Calculated properties

crystal & space group & system & experiment & theory & volume [Å³ per atom] \\
\hline
CrN & I4/mmm & - & CrN (Fm-3m): volume = 8.92 Å³/atom (diffraction) & LAK & 9.3 \\
Li2CoCl4 & Cmmm & +1.6% uniaxial strain along [100] & - & DFT (PBE) & 19.8 \\